First-principles data

Ce<sub>2</sub>O<sub>2</sub>Te in #139 was studied in PBEsol, where its mean atomic volume equals 20.0 Å³/atom. As measured, it has a volume of 21.57 Å³/atom (diffraction).

Pt<sub>5</sub>Cr in #6 (+2.4% uniaxial strain parallel to [010]) was studied in MS-PBEl, where its net magnetization equals 0.00 Bohr magnetons per atom.

Within PET-OMat-S (machine-learned potential), Ni<sub>5</sub>RuSi<sub>6</sub> in #25 (remark: doubtful: it relaxed to a cell whose proportions differ from the given one's by over 8%) is found to have a frequency of the lowest Γ-point optical mode (negative values denote imaginary frequencies) of 86.17 1/cm.

Zn<sub>3</sub>Ni<sub>4</sub>Fe in #123 was studied in MACE-MPA-0 (machine-learned potential), where its E<sub>f</sub> equals -0.19 eV/atom.

Within r²SCAN-L, AlWO<sub>4</sub> in #12 (+3% (100) biaxial strain) (remark: doubtful) is found to have an effective mass of electrons of 2.43 m_0.

ordered Hg<sub>0.4</sub>Cd<sub>0.6</sub>S<sub>0.6</sub>Te<sub>0.4</sub> in #160 was studied in PBEsol, where its elastic tensor component C<sub>44</sub> equals 12.09 GPa, its VRH Poisson's ratio equals 0.368, its polycrystalline longitudinal elastic wave velocity v<sub>l</sub> equals 3.308 km s⁻¹, its transverse wave speed c<sub>T</sub> in a polycrystalline solid equals 1.511 km s⁻¹ and its Debye temperature derived from elastic moduli equals 166.1 K.

CeSF in #129 (+0.75% (001) biaxial strain) was studied in r2SCAN, where its spin polarization near E<sub>F</sub> equals 98.29 % and its maximum spin magnetic moment on a single atom equals 0.948 μ_B.

Ta<sub>2</sub>CSeTe in #156 was studied in r²SCAN+D3(BJ), where its E<sub>f</sub> equals -0.75 eV/atom.

CoAu<sub>2</sub>MgC in #123 (in the MgRh<sub>2</sub>CoC lattice) was studied in r2SCAN, where its density of states within about 0.2 eV of the Fermi energy equals 0.410 states/eV per atom, its spin polarization near E<sub>F</sub> equals -60.24 %, its G<sub>VRH</sub> equals 64.79 GPa, its Hill-averaged Young's modulus equals 180.9 GPa, its elastic tensor component C<sub>11</sub> equals 539.6 GPa and its elastic tensor component C<sub>12</sub> equals 241.4 GPa.

Within r2SCAN, wurtzite HgS is found to have a lattice parameter along the a axis of 4.201 Å, a unit-cell edge length c of 6.855 Å, a density of 7.373 g/cm³ and an average distance from each atom to its closest neighbor of 2.569 Å. In experiments on HgS (phase not stated), the density is 8.1 g/cm³.

Within rev-vdW-DF2, InNiAuAg in #156 is found to have a mean atomic volume of 17.0 Å³/atom.

Zr3PdNi3As4 in Pm was studied in r2SCAN, where its lattice parameter along the a axis equals 6.513 Å, its lattice parameter b equals 3.856 Å, its unit-cell edge length c equals 7.276 Å, its density equals 7.780 g/cm³, its average distance from each atom to its closest neighbor equals 2.483 Å and its conventional-cell β equals 91.42 °.

Within PBEsol, NiRhVTa<sub>5</sub> in #25 is found to have a mean atomic volume of 15.8 Å³/atom.

ordered Ba<sub>0.5</sub>Sr<sub>0.5</sub>Bi<sub>2</sub>O<sub>6</sub> in #12 ((001)-plane biaxial strain: +1.6%, cell clamped out of plane) was studied in mBJ, where its theoretical bandgap equals 2.39 eV.

Within LDA, Sn<sub>2</sub>GeSe<sub>6</sub> in #164 is found to have a mean atomic volume of 23.2 Å³/atom.

Ba3SrAu2O in C2/m (-1% uniaxial strain along [010]) was studied in r2SCAN, where its density of states within about 0.2 eV of the Fermi energy equals 0.748 states/eV per atom, its energy difference ΔE with respect to the unstrained lattice equals 0.454 meV per atom and its uniaxial stress σ (positive in tension) equals -0.322 GPa.

Within MACE-MPA-0 (machine-learned potential), Ba<sub>3</sub>P<sub>2</sub>O<sub>2</sub>S<sub>6</sub> in #164 is found to have an E<sub>f</sub> of -1.68 eV/atom.

Ga<sub>2</sub>Ni<sub>4</sub>YLa in #187 (+3.6% (0001) biaxial strain) was studied in HSE06, where its mean atomic volume equals 17.9 Å³/atom.

AlAuLa in #187 was studied in SevenNet-0 (machine-learned potential), where its elastic tensor component C<sub>44</sub> equals 20.31 GPa, its VRH Poisson's ratio equals 0.377, its polycrystalline longitudinal elastic wave velocity v<sub>l</sub> equals 3.163 km s⁻¹, its transverse wave speed c<sub>T</sub> in a polycrystalline solid equals 1.405 km s⁻¹ and its Debye temperature derived from elastic moduli equals 162.6 K.

Within SCAN+rVV10, Sr<sub>4</sub>PBiS in #107 is found to have a theoretical E<sub>g</sub> (direct) of 0.840 eV.

Within r2SCAN, Sn<sub>4</sub>PdNiFe<sub>2</sub>Ta<sub>4</sub> in #82 is found to have a direction-averaged hole mass m<sub>h</sub> (harmonic mean) of 1.311 m_0.

α-N in #205 (initial structure: P213) was studied in evGW@r²SCAN, where its theoretical bandgap equals 15.23 eV. When N2 (Pa-3) is measured, the optical gap is 8.5 eV (film, 6 K, VUV absorption).

Within PET-OMat-S (machine-learned potential), Al<sub>4</sub>CuNi in #156 (-3% (10-10) biaxial strain) is found to have an energy difference ΔE with respect to the unstrained lattice of 15.15 meV per atom and an avg. in-plane stress (+ = tension) of -6.033 GPa.

MnFe2Si3 in Cmmm was studied in HSE12s, where its net magnetization equals 1.22 Bohr magnetons per atom.

Al<sub>4</sub>RhCoIr in #38 (-1% (001) biaxial strain) was studied in LDA, where its density of states within about 0.2 eV of the Fermi energy equals 0.409 states/eV per atom.

Within HSE06, K2CuC2O6 in Fdd2 (at 3 GPa) is found to have a mean atomic volume of 13.3 Å³/atom. Measurements on K2CuC2O6 (Fdd2) at ambient pressure find a volume of 14.11 Å³/atom (diffraction).

Ca2MnSbO6 in C2/m (+1.2% shear strain between [001] and [010]) was studied in HSE06 (remark: not the ground state), where its direction-averaged hole mass m<sub>h</sub> (harmonic mean) equals 1.118 m_0, its maximum spin magnetic moment on a single atom equals 3.477 μ_B, its energy difference ΔE with respect to the unstrained lattice equals 0.470 meV per atom and its shear stress equals 1.062 GPa.

Within PBEsol, ZnCdHg4Se2Te4 in C2 (remark: doubtful: it relaxed to a cell whose proportions differ from the given one's by over 8%) is found to have a direction-averaged hole mass m<sub>h</sub> (harmonic mean) of 0.508 m_0.

PbVO<sub>2</sub> in #166 was studied in PBEsol, where its frequency of the lowest Γ-point optical mode (negative values denote imaginary frequencies) equals 33.13 1/cm.

Cd<sub>2</sub>ZnRh<sub>4</sub>Fe in #123 (in the FeRh<sub>4</sub>ZnIn<sub>2</sub> lattice) was studied in r2SCAN, where its density of states within about 0.2 eV of the Fermi energy equals 0.565 states/eV per atom, its spin polarization near E<sub>F</sub> equals -18.19 %, its maximum spin magnetic moment on a single atom equals 3.530 μ_B and its orbital magnetic moment μ<sub>L</sub> of the most magnetic species equals 0.072 μ_B.

Within r2SCAN, Ru6CoAu in Pm-3 (on the lattice of Ru6CoCu) is found to have a density of states within about 0.2 eV of the Fermi energy of 1.150 states/eV per atom, a spin polarization near E<sub>F</sub> of 8.85 % and a maximum spin magnetic moment on a single atom of 1.798 μ_B.

SnVZrS<sub>6</sub> in #156 was studied in optPBE-vdW (remark: doubtful: it includes the strain energy of another functional's geometry), where its E<sub>f</sub> equals -1.02 eV/atom.